Calculated properties

At the vdW-DF-cx level, ScInAlN3 in P3m1 shows an electron band mass of 0.53 m_e.
According to HSE06, Pb2Sn2Se2TeS in Cm has an atomic volume of 29 Å³ per atom.
According to r2SCAN, CaIrCu in Imma has a formation energy per atom of -0.4 eV/atom.
According to HISS, Cu2AgB in R3m (in the Pd2AgB lattice) has a computed energy band gap of 0.0 eV.
According to LDA, BaAs2Bi in C2/m has an atomic volume of 29 Å³ per atom.
According to PBEsol, Cd2InAl3O8 in R-3m has a formation energy per atom of -2.2 eV/atom.
According to PBEsol, CaTiZnGa in F-43m has a softest optical mode frequency at q = 0 (negative if unstable) of 121.3 cm-1.
At the PBEsol level, AgAlTe2 (silver aluminum telluride) in R-3m shows a formation energy per atom of -0.1 eV/atom.
At the PBEsol level, K2Na2ThS4 in C2/m (remark: without LO-TO splitting) shows an ω_max(Γ) of 291 cm-1.
At the r2SCAN level, Sr2TaNbO7 in Cm (-3% (001) biaxial strain) shows a static εr of 9.
According to vdW-DF, ScTa5 in P-62m has an atomic volume of 20 Å³ per atom.
According to r2SCAN, ilmenite TiFeO3 in R-3 (remark: without LO-TO splitting) has an ω_max(Γ) of 613 cm-1. Measurements on it find a highest zone-centre phonon of 681.7 cm⁻¹ (ilmenite, 300 K, Raman spectroscopy).